{"formula": "K4InBr5", "sg": "I4/m", "xc": "HSE06", "calculated E_g [eV]": 3.77}
{"formula": "LiSn3BiTe5", "sg": "R3m", "case": "(11-20) surface, 6.6 Å film", "xc": "HSEsol", "calculated E_g [eV]": 0.75}
{"formula": "Ti4WRu3", "sg": "P4/mmm", "xc": "PBEsol", "calculated E_g [eV]": 0.00}
{"formula": "Hf2RuAu6", "sg": "C2/m", "case": "(001) surface, 18.5 Å slab", "xc": "HSE06", "calculated E_g [eV]": 0.00}
{"formula": "Hg5SeTe4", "sg": "I-4", "xc": "HSE12s", "calculated E_g [eV]": 0.00}
{"formula": "BaHfSe3", "sg": "Cmcm", "case": "(010) surface, 10.7 Å film", "xc": "HSE06", "calculated E_g [eV]": 1.11}
{"formula": "Zr3TaSe8", "sg": "C2/m", "case": "sheet, 1 layer", "xc": "r²SCAN+D3(BJ)-ATM", "calculated E_g [eV]": 0.00}
{"formula": "Ta2NbCo9", "sg": "R-3m", "xc": "PBEsol", "calculated E_g [eV]": 0.00}
{"formula": "MgCd2S3", "case": "(10-10) film, about 10 Å thick ({211} on the underlying cubic axes), with Hg for the outermost Cd", "xc": "LDA", "calculated E_g [eV]": 0.41}
{"formula": "Mn5Ga6", "sg": "Immm", "case": "(001) surface, 11.8 Å film", "xc": "HSE06", "calculated E_g [eV]": 0.00}
{"formula": "AlNb2C", "sg": "Cm", "experiment": "AlNb2C (P63/mmc): band gap 0 eV (a metal, no gap)", "xc": "HSE03", "calculated E_g [eV]": 0.00}
{"formula": "BeHgS2", "sg": "R3m", "case": "(11-20) surface, 3.7 Å film", "xc": "r²SCAN+D4", "calculated E_g [eV]": 2.72}
{"formula": "Ag2In3Sn3", "sg": "C222", "xc": "HSEsol", "calculated E_g [eV]": 0.00}
{"formula": "KTcO3", "sg": "P2_1/m", "xc": "HSE06", "calculated E_g [eV]": 2.51}
{"formula": "InGaTeS", "sg": "Pm", "xc": "HSE06+D3(BJ)", "calculated E_g [eV]": 1.06}
{"formula": "LaYSbO2", "sg": "I4mm", "xc": "HSE12", "calculated E_g [eV]": 0.00}